DFT results

Compound  Symmetry  System  Method  Result  experiment
MgInIO$_6$  P$\bar{3}$1c  -  DFT (r2SCAN)  per-atom electron population of the occupied In(5s) states 0.5; VBM-referenced center of mass of the occupied In 5s partial DOS -5.05 eV; per-atom electron population of the occupied In(5p) states 0.7; VBM-referenced center of mass of the occupied In 5p partial DOS -3.53 eV; per-atom electron population of the occupied I(5p) states 1.4; VBM-referenced center of mass of the occupied I 5p partial DOS -6.04 eV  -
LaNiPd  P$\bar{6}$m2  -  DFT (r2SCAN)  main component V$_{zz}$ of the EFG tensor at La -5.50 ×10²¹ V/m²; η of the EFG at La 0.00; La NQCC (absolute value) 27.4 MHz; position of the highest-frequency peak in the lanthanum NQR spectrum 5.87 MHz; main component V$_{zz}$ of the EFG tensor at Ni 0.69 ×10²¹ V/m²; η of the EFG at Ni 0.00  -
Sc$_2$IrIn  P4/mmm  -  DFT (r2SCAN)  Fermi-level DOS projected onto Sc 3d orbitals (per eV per Sc atom) 0.65; Fermi-level DOS projected onto Ir 5d orbitals (per eV per Ir atom) 0.21; Fermi-level DOS projected onto In 5s orbitals (per eV per In atom) 0.039; Fermi-level DOS projected onto In 5p orbitals (per eV per In atom) 0.28  -
Sc5Te6  P-3m1  -  r²SCAN+rVV10  C11 92.5 GPa; C12 30.6 GPa; C13 40.5 GPa; C33 100 GPa; C44 50.9 GPa; C14 0.9 GPa  -
InGa$_4$Sn  P6/mmm  -  DFT (r2SCAN)  Fermi-level DOS projected onto In 5s orbitals (per eV per In atom) 0.18; Fermi-level DOS projected onto In 5p orbitals (per eV per In atom) 0.24; Fermi-level DOS projected onto Ga 4s orbitals (per eV per Ga atom) 0.065; Fermi-level DOS projected onto Ga 4p orbitals (per eV per Ga atom) 0.29; Fermi-level DOS projected onto Sn 5s orbitals (per eV per Sn atom) 0.10; Fermi-level DOS projected onto Sn 5p orbitals (per eV per Sn atom) 0.41  -
Zr$_2$FeIr  P4/mmm  -  DFT (r2SCAN)  Bader partial charge averaged over Zr sites 1.48 e; Bader partial charge averaged over Fe sites -1.17 e; Bader partial charge averaged over Ir sites -1.79 e  -
Hf$_3$SiC  Cmcm  -  DFT (r2SCAN)  Fermi-level DOS projected onto Hf 5d orbitals (per eV per Hf atom) 0.65; Fermi-level DOS projected onto Si 3p orbitals (per eV per Si atom) 0.17; Fermi-level DOS projected onto C 2p orbitals (per eV per C atom) 0.092  -
Cr2RhPt  I-4m2  -  DFT (r2SCAN)  C$_{abs}$/V of a small sphere in water (400–700 nm) 12 μm²/μm³; C$_{abs}$/V of a small sphere in water (700–1350 nm) 3.5 μm²/μm³  -
β-MnO$_2$  P4$_2$/mnm  -  hybrid DFT (HSE06)  maximum absolute local magnetic moment on Mn (atomic-sphere integration) 2.56 μ_B  ordered moment 2.34 μB (for Mn)
RbTl$_2$TiBr$_6$  P$\bar{1}$  -  r²SCAN+U+rVV10  first-neighbor distance r(Ti–Br) 2.59 angstrom; first-neighbor distance r(Tl–Br) 3.29 angstrom; first-neighbor distance r(Rb–Br) 3.30 angstrom  -
K3Pb2TaS6  C2/m  -  r²SCAN+rVV10  m$_e$* 2.90 m0  -
C$_3$H$_8$MgN$_2$O$_6$  P2$_1$2$_1$2$_1$  -  r²SCAN+rVV10  per-atom electron population of the occupied N(2p) states 3.8; VBM-referenced center of mass of the occupied N 2p partial DOS -5.86 eV; per-atom electron population of the occupied H(1s) states 0.6; VBM-referenced center of mass of the occupied H 1s partial DOS -5.86 eV; per-atom electron population of the occupied C(2p) states 1.9; VBM-referenced center of mass of the occupied C 2p partial DOS -5.52 eV  -
MgIn$_2$Se$_4$  Fd$\bar{3}$m  -  r²SCAN+rVV10  main component V$_{zz}$ of the EFG tensor at Mg 0.00 ×10²¹ V/m²; main component V$_{zz}$ of the EFG tensor at In -0.65 ×10²¹ V/m²; η of the EFG at In 0.00; In NQCC (absolute value) 12.1 MHz; position of the highest-frequency peak in the indium NQR spectrum 2.02 MHz; main component V$_{zz}$ of the EFG tensor at Se -0.87 ×10²¹ V/m²  -
Ba$_2$Ag$_5$In$_5$  Amm2  -  DFT (r2SCAN)  ε$_2$^inter(3 eV) 11; ε$_2$^inter(5 eV) 3.7  -
Sr2YPdO6  P21/c  -  DFT (r2SCAN)  ρλ product along the least favorable axis 50.4 ×10⁻¹⁶ Ω m²; transport spin polarization P$_t$ -100 %  -
CaBi$_2$TiO$_6$  R3  -  DFT (r2SCAN)  pressure coefficient of the band gap dE_g/dP -31.0 meV/GPa; calculated volumetric deformation potential of the energy gap 2.30 eV; calculated dE_g^dir/d ln V 1.51 eV; bulk modulus of elasticity 74.1 GPa  -
FrVS2  C2/c  -  r²SCAN+rVV10  calculated smallest direct gap 0.54 eV; calculated E$_g$ (with SOC) 0.40 eV; calculated spin-orbit-corrected direct band-gap energy 0.54 eV  -
HgCd$_3$F$_8$  Pm$\bar{3}$m  -  DFT (r2SCAN)  mean Bader atomic volume of mercury 16.9 Å^3; mean Bader atomic volume of cadmium 13.8 Å^3; mean Bader atomic volume of fluorine 12.7 Å^3  -
Rb$_2$KNpF$_8$  I$\bar{4}$m2  -  r²SCAN+U  fully spin-polarised energy range at the top of the valence band 1.02 eV; opposite-spin conduction band edge above the CBM 1.30 eV  -
GeIrS$_3$  P2$_1$/m  Ir-193 Moessbauer spectrometry  r²SCAN+rVV10  Ir isomer shift δ (vs. Ir metal) -0.58 mm/s  -
Ta4GaGe  P4/mcc  -  DFT (r2SCAN)  spectral reflectance R(λ) at 450 nm 51 %; spectral reflectance R(λ) at 550 nm 51 %; spectral reflectance R(λ) at 633 nm 51 %; spectral reflectance R(λ) at 650 nm 51 %  -
Sr3Zn2Si4  C2/m  -  DFT (r2SCAN)  ρλ product along the least favorable axis 141 ×10⁻¹⁶ Ω m²  -
CsTbCdSe$_3$  Cmcm  -  r²SCAN+rVV10  cell volume per atom 31.1 A^3/atom  volume 31.23 Å³/atom (153 K, diffraction)
AmCl3  P63/m  -  DFT (r2SCAN)  calculated band-gap energy 0.39 eV  -
Fe2NiIr6  P42/mnm  -  DFT (r2SCAN)  per-atom electron population of the occupied Fe(3d) states 6.5; occupied Fe 3d band centre relative to E$_F$ -3.56 eV; per-atom electron population of the occupied Ni(3d) states 8.7; occupied Ni 3d band centre relative to E$_F$ -2.32 eV; per-atom electron population of the occupied Ir(5d) states 7.9; occupied Ir 5d band centre relative to E$_F$ -3.71 eV  -
Zn$_2$Co$_3$O$_8$  P6$_3$mc  -  r²SCAN+U  electron mass m* in the basal (ab) plane 7.5 m0  -
Ce$_6$PuO$_{12}$  R$\bar{3}$  -  r²SCAN+U  Ce local moment 0.64 μ_B; Pu local moment 3.57 μ_B  -
YMoN$_3$  Cmcm  -  DFT (r2SCAN)  hole mass parallel to the c-axis 0.49 m0; hole effective mass along the a axis 0.89 m0; hole eff. mass (b direction) 38 m0  -
Ag$_4$AsSe$_5$  I4  -  DFT (r2SCAN)  real part of the dielectric function at 633 nm 2.3; imaginary part of the relative permittivity at 633 nm 5.3  -
Sr(AsF$_6$)$_2$  I$\bar{4}$2d  -  DFT (r2SCAN)  C11 12.0 GPa; C12 7.7 GPa; C13 2.9 GPa; C33 11.5 GPa; C44 1.5 GPa; C66 0.6 GPa  -
V$_3$Br$_7$Cl  P3m1  -  r²SCAN+U+rVV10  ħω_p 0.89 eV; root-mean-square Fermi velocity 1.08 ×10⁵ m/s; resistivity–mean free path product (ρλ) 75.5 ×10⁻¹⁶ Ω m²; lowest plasma frequency ω$_p$ 0.07 eV; maximum plasma energy ħω_p 1.08 eV; ρ$_{0λ}$ along the best axis 50.7 ×10⁻¹⁶ Ω m²  -
SrCuSbOSe$_2$  P2$_1$/m  -  DFT (r2SCAN)  n-type DOS effective mass 1.3 m0; CB effective density of states at room temperature 3.6e+19 cm⁻³; energy separation to the next conduction band 0.30 eV; effective mass (holes) 2.5 m0; m*$_{DOS}$,h 4.2 m0; effective density of states in the valence band at room temperature 2.1e+20 cm⁻³  -